With GGA-PBEsol, we obtain for BaSeO3 (space group P21/m) a highest Gamma-point phonon wavenumber of the calculated cell of 780.6 cm⁻¹. With GGA-PBEsol, we obtain for a neutral hydrogen interstitial (H_i) in Al2PAs (space group P3m1) (36-atom supercell) a calculated largest energy gap near the Fermi level of 1.723 eV and a calculated energy separation between the highest filled and lowest empty states of 0.000 eV. With GGA-PBE, we obtain for a neutral tellurium-on-selenium antisite defect (Te_Se) in a sheet of WSeTe (36-atom supercell) (remark: doubtful) a valence band maximum below the vacuum level of 5.20 eV. Calculations on RhCo (space group P-6m2) with GGA-PBEsol yield an average volume per atom of 12.3 Å^3/atom. Calculations on Ca5Sr (space group C2/m) with r²SCAN yield a unit cell dimension a of 6.927 angstrom, a b of 11.98 angstrom, a cell parameter along the c axis of 6.923 angstrom, a density ρ of 1.765 g cm⁻³, an average nearest-neighbor distance ⟨dNN⟩ of 3.959 angstrom and an average bond length from Sr to its 12 closest atoms of 4.006 angstrom. Calculations on a thin (100)-oriented layer of SnMg (ca. 11 Å thick, in the ordered crystal's own setting) with LDA yield a work function φ of 3.98 eV. Calculations on Al2GaSb3 (space group Cm) with MACE-MPA-0 (machine-learned potential) yield an average volume per atom of 29.9 Å^3/atom. Calculations on substitutional gallium on the silicon site (Ga_Si) (next to 4 Ge) in Ge2Si3 (space group C2/m) (1 in every 18 substituted) with GGA-PBEsol yield a unit cell dimension a of 6.771 angstrom, a b of 3.911 angstrom, a cell parameter along the c axis of 16.08 angstrom, a ⟨dNN⟩ (dopant site, 4-fold coordination) of 2.420 angstrom and a volume change per atom of 0.384 %. With GGA-PBE, we obtain for AgNa2As (space group Cmcm) a density ρ of 4.052 g cm⁻³, an average nearest-neighbor distance ⟨dNN⟩ of 2.803 angstrom, a unit cell dimension a of 8.890 angstrom, a b of 7.390 angstrom, a cell parameter along the c axis of 5.708 angstrom and an average bond length from As to its 2 closest atoms of 2.560 angstrom. Calculations on SiC (space group Imm2) with r²SCAN yield a directionally averaged hole effective mass (harmonic mean) of 0.456 mₑ, a highest Gamma-point phonon wavenumber of the calculated cell of 886.2 cm⁻¹ and an alloy formation energy referenced to the I4/mmm phases of silicon and carbon of 28.91 meV per atom. Experimentally, SiC (phase not stated) has a hole mass of 1 m_e. With GGA-PBEsol, we obtain for LiAg2Cl2Br (space group P3m1) an average volume per atom of 20.1 Å^3/atom. With PBE+D3(BJ), we obtain for neutral interstitial tin (Sn_i) in SnNbS4 (space group P2/m) (24-atom supercell) a near-Fermi-level density of states (DOS, window half-width ≈ 0.4 eV) of 0.340 states/eV per atom. Calculations on a neutral tungsten-on-molybdenum antisite defect (W_Mo) (next to 3 S and 3 Se) in Mo2W2S3Se5 (space group P3m1) (36-atom supercell) with PBE+D3(BJ) yield a mean radial shift ⟨Δr⟩ of the defect's first neighbours (negative if inward) of 0.001 angstrom and a largest host-atom relaxation distance of 0.006 angstrom. Calculations on Zn2CdMgO4 (space group I-42m) with WC yield a longitudinal wave velocity of the polycrystalline aggregate of 5.689 km s⁻¹, an isotropic aggregate VS of 2.401 km s⁻¹ and a Debye temperature derived from elastic moduli of 344.5 K. Calculations on an isolated sheet of 3R-WS2 (3-layer stack) with PBE+D3(BJ) (remark: doubtful) yield a valence band maximum below the vacuum level of 5.00 eV. As measured, WS2 (R3m) has an ionisation energy of 5.74 eV (film, 1 layer). With PBE+D3(BJ), we obtain for WNbS2Se2 (space group Pm) an average volume per atom of 19.1 Å^3/atom.